r²SCAN run on BaIr4B4 (P42/n) finished: magnitude of the B quadrupole coupling constant = 1.32 MHz, highest zero-field quadrupole resonance frequency of the B nuclei = 0.725 MHz
r²SCAN+U+rVV10 run on Fe2InCl8 (Cm) finished: effective electron mass in the c direction = 4.2 m_0, electron m* (∥ b) = 39 m_0
r²SCAN+U run on RbBaMoF6 (P-31c) finished: main component V_zz of the EFG tensor at Rb = 6.49 ×10²¹ V/m², (V_xx − V_yy)/V_zz at the Rb site = 0.00, magnitude of the Rb quadrupole coupling constant = 21.0 MHz, highest zero-field quadrupole resonance frequency of the Rb nuclei = 10.5 MHz, main component V_zz of the EFG tensor at Ba = 14.9 ×10²¹ V/m², (V_xx − V_yy)/V_zz at the Ba site = 0.00
r²SCAN run on Sc3NiPt2In3 (P-62m) finished: reflectance at 450 nm = 49 %, reflectance at 550 nm = 56 %, reflectance at 633 nm = 57 %, reflectance at 650 nm = 56 %
r²SCAN run on K3Li2AlF9 (P-3m1) finished: real part of the relative permittivity at 633 nm = 1.3, absorptive part ε_2 of the complex permittivity for 633 nm light = 0.04
r²SCAN+U run on CrRhAsO6 (P-31c) finished: μ_0M_s = 0.27 T, spin polarization at the Fermi level = 100 %
r²SCAN run on BaCu2S2 (I41/amd) finished: cell volume per atom = 25.0 A^3/atom; vs lab value: BaCu2S2 (Pnma): volume 19.67 Å³/atom (diffraction)
HSE06 run on C18H14N2O4S (P-1) finished: calculated E_gap = 3.94 eV
r²SCAN run on NiIrGa (Cm) finished: N_3d(E_F) of Ni in states/(eV·Ni atom) = 0.69, N_5d(E_F) of Ir in states/(eV·Ir atom) = 0.57, N_4s(E_F) of Ga in states/(eV·Ga atom) = 0.027, N_4p(E_F) of Ga in states/(eV·Ga atom) = 0.11
r²SCAN with spin–orbit coupling run on C10H18O4Sn2 (P-1) finished: VB spin splitting = 0.00 meV, k-linear spin-splitting coefficient of the valence band = 0.00 eV Å, conduction-band spin splitting Δ_c = 0.00 meV, coefficient α of the linear-in-k spin splitting in the conduction band = 0.00 eV Å
r²SCAN run on Mg4Pt2AlSi (P-6m2) finished: mean imaginary dielectric constant ε₂ due to interband transitions at wavelengths of 800 to 2500 nm = 15
r²SCAN run on AgMg(CO3)2 (P-1) finished: 24 component of the elastic stiffness tensor in Voigt notation = -4.5 GPa, 25 component of the elastic stiffness tensor in Voigt notation = 1.2 GPa, 26 component of the elastic stiffness tensor in Voigt notation = 4.6 GPa, 34 component of the elastic stiffness tensor in Voigt notation = -12.8 GPa, 35 component of the elastic stiffness tensor in Voigt notation = 3.1 GPa, 36 component of the elastic stiffness tensor in Voigt notation = 3.0 GPa
r²SCAN run on C15 ScAl2 finished: cell volume per atom = 18.0 A^3/atom
r²SCAN run on HfZr2NiPd3As4 (Pm) finished: cell volume per atom = 17.7 A^3/atom
r²SCAN run on PuMo2Si2C (P4/mmm) finished: average QTAIM atomic volume of Pu = 19.9 Å³, average QTAIM atomic volume of Mo = 14.6 Å³, average QTAIM atomic volume of Si = 17.2 Å³, average QTAIM atomic volume of C = 10.4 Å³
HSE06 run on Rb3CeY3Se8 (R-3m) finished: calculated smallest direct gap = 2.05 eV, bandgap calculated with spin–orbit coupling (SOC) = 1.78 eV, calculated direct band gap with SOC = 1.86 eV